First-principles data

| formula | space group | system | functional | remark | result | observed |
|---|---|---|---|---|---|---|
| GaIn5Se6 | - | two-dimensional crystal, biaxially strained in plane by +1.2% | DFT (LDA) | doubtful | VBM depth below vacuum 6.0 eV | - |
| AsB | P63/mmc | - | DFT (LDA) | - | volume 18 Å³ per atom | AsB (F-43m): volume = 13.63 Å³/atom (diffraction) |
| SSeTi | P-6m2 | lattice fixed to that of MoSSe | GFN1-xTB (tight binding) | doubtful: it relaxed to a cell whose proportions differ from the given one's by over 8% | density of states within about 0.2 eV of the Fermi energy 0.402 states/eV per atom | - |
| VSe2 | - | sheet | vdW-DF | - | near-EF spin polarization 83.68 %; in-plane ⟨Y2D⟩ 50.16 N/m | - |
| SnPb3S4 | Pm-3m | - | MACE-MPA-0 (machine-learned potential) | - | volume 27 Å³ per atom | - |
| Bi2MnSr | P4/nmm | - | DFT-HSE06 | - | magnetization M 0.0 μB per atom | - |
| CuLiNa6S4 | C2/m | - | PBE0 | - | theoretical minimum direct energy gap 4.474 eV | - |
| CoGa2 | P4/mmm | lattice fixed to that of AgGa2 | DFT-r2SCAN | - | density of states within about 0.2 eV of the Fermi energy 0.670 states/eV per atom; avg. Fermi velocity vF 3.943 10⁵ m/s; near-EF spin polarization -44.72 %; maximum local spin moment 1.366 μB | - |
| Ca4Cr6WO16 | C2 | - | DFT-r2SCAN | - | maximum local spin moment 2.760 μB | - |
| AsGa6P5 | P-4m2 | +1% axial strain in the [100] direction | GFN1-xTB (tight binding) | - | strain energy 0.682 meV atom⁻¹; stress along the uniaxial loading direction (positive for tension) 0.958 GPa | - |
| PdNiAg2 | Pmmm | spins alternating (100) planes | DFT-PBE | doubtful | density of states within about 0.4 eV of the Fermi energy 0.992 states/eV per atom | - |
| Al2PSb | P-4m2 | - | PBE0 | - | theoretical bandgap 1.9 eV | - |
| AlGa2InSb4 | Pmm2 | - | DFT-r2SCAN | - | formation energy -0.2 eV/atom | - |
| TaReSe3Te | P3m1 | - | DFT (LDA) | - | density of states within about 0.2 eV of the Fermi energy 0.852 states/eV per atom; maximum local spin moment 0.000 μB | - |
| InGaAl2P4 | R3m | -0.75% biaxial strain in the (10-10) plane | PBE+D3 | - | strain energy 1.187 meV atom⁻¹; mean biaxial stress (tension positive) -1.169 GPa | - |
| Na2O2Pt | Immm | (001) in-plane biaxial strain of +2.4%, no out-of-plane cell relaxation | DFT (LDA) | doubtful | directional harmonic mean hole mass ⟨1/mh*⟩⁻¹ 2.349 m0 | - |
| In3GaN3As | Pm | -3.6% uniaxial strain along [100] | DFT-r2SCAN | - | distance from arsenic to the furthest atom in its first coordination sphere 2.492 Å; ⟨ε⊥⟩ 1.179 % | - |
| SSeZn2 | P3m1 | -2.25% axial strain in the [0001] direction | DFT-PBEsol | - | static relative permittivity 9 | - |
| In7P6As | R3m | -0.8% biaxial strain in the (0001) plane | PET-OMat-S (machine-learned potential) | - | volume 27 Å³ per atom | - |
| S5Se3W4 | Cm | Cm ordered phase, 40% dissimilar pairs | HSE06@PBE | - | theoretical bandgap 1.3 eV | - |
| rhombohedral LaAlO3 | R-3c | +2% biaxial strain in the (11-20) plane | DFT-PBEsol | - | CBM effective mass 0.57 m0 | - |
| Ge4MnTa | C2/m | - | DFT-PBEsol | - | magnetization M 0.2 μB per atom | - |
| HfN2Ti | C2/m | - | WC | doubtful: it includes the strain energy of another functional's geometry | formation energy -2.1 eV/atom | - |
| K4BiPO5 | Amm2 | - | MACE-MPA-0 (machine-learned potential) | - | volume 23 Å³ per atom | - |